{"compound": "HfNi4As2", "space_group": "P4_2/mnm, #136", "method": "DFT (PBEsol)", "density of states within about 0.4 eV of the Fermi energy [states/eV per atom]": 0.720}
{"compound": "3R-MoS2", "method": "DFT-LDA", "directional harmonic mean hole mass ⟨1/m_h*⟩⁻¹ [m0]": 0.671, "experimental value": "MoS2 (2H, P63/mmc): hole mass = 0.8 m_e (in the basal plane, 20 K, ARPES)"}
{"compound": "MoW2O9", "space_group": "P-3m1, #164", "method": "r2SCAN meta-GGA", "frequency of the highest optical mode at Γ in the computed cell [cm⁻¹]": 1050}
{"compound": "Na3Cu2F5(110) slab", "space_group": "I4/mmm, #139", "system": "9.5 Å film", "method": "DFT (PBEsol)", "ionization potential [eV]": 4.04}